{"formula": "ordered Mg0.2Zn0.8S", "sg": "R3m", "xc": "r2SCAN+rVV10", "computed energy gap [eV]": 2.78}
{"formula": "C40 TaGe2 (0001)", "case": "t_film = 11.2 Å", "xc": "DFT-r2SCAN", "computed energy gap [eV]": 0.00, "lab value": "bulk TaGe2 (C40, P6222): band gap 0 eV (a metal, no gap)"}
{"formula": "MgBC (11-20)", "sg": "P-6m2", "case": "t_film = 5.7 Å", "xc": "DFT-PBEsol", "computed energy gap [eV]": 0.00}
{"formula": "ordered Ge0.5SiSn0.5C (11-20)", "sg": "P3m1", "case": "t_film = 3.5 Å", "xc": "DFT-PBE", "computed energy gap [eV]": 0.59}
{"formula": "ordered Sn0.5Ge0.5TiO4", "sg": "P3", "xc": "WC", "computed energy gap [eV]": 3.68}
{"formula": "NiPt2Fe", "sg": "P4/mmm", "xc": "DFT (LDA)", "computed energy gap [eV]": 0.00}
{"formula": "Zn5MgS2Se3Te", "sg": "Pm", "xc": "DFT (LDA)", "computed energy gap [eV]": 0.63}
{"formula": "NbSeSI2", "case": "sheet", "xc": "DFT-PBEsol", "computed energy gap [eV]": 1.35}
{"formula": "Sc2TaNbO8", "sg": "Immm", "xc": "GW (G0W0 from PBE)", "computed energy gap [eV]": 3.69}
{"formula": "BN", "sg": "P-6m2", "xc": "SCAN", "computed energy gap [eV]": 4.81, "lab value": "optical gap 6.04 eV (deep-UV cryogenic micro-photoluminescence of the exciton)"}
{"formula": "Ca2FeO3Cl", "sg": "P4/nmm", "case": "sheet, 1 layer", "xc": "PBE+D3(BJ)", "computed energy gap [eV]": 0.00, "lab value": "bulk Ca2FeO3Cl (P4/nmm): optical gap 2.19 eV (from a direct-gap Tauc fit, at an unstated temperature, by optical absorption)"}
{"formula": "half-Heusler FeNbSb (110)", "case": "t_film = 12.6 Å", "xc": "DFT-r2SCAN", "remark": "doubtful", "computed energy gap [eV]": 0.00, "lab value": "bulk FeNbSb (F-43m): band gap 0.41 eV (room-temperature FTIR reflectance)"}
{"formula": "ordered W0.25Mo0.75TeS0.25Se0.75", "sg": "Pm", "xc": "HSE06@PBE", "computed energy gap [eV]": 1.24}
{"formula": "FeCo3", "case": "(001) film, about 8 Å thick ({111} on the underlying cubic axes), with Cu for the outermost Fe", "xc": "vdW-DF-cx", "computed energy gap [eV]": 0.00}
{"formula": "HfZrN2", "sg": "I41/amd", "case": "(001) surface, 4.6 Å film", "xc": "DFT-r2SCAN", "computed energy gap [eV]": 0.00}
{"formula": "GaInTe5", "sg": "I-4", "xc": "DFT-HSE06", "computed energy gap [eV]": 1.38}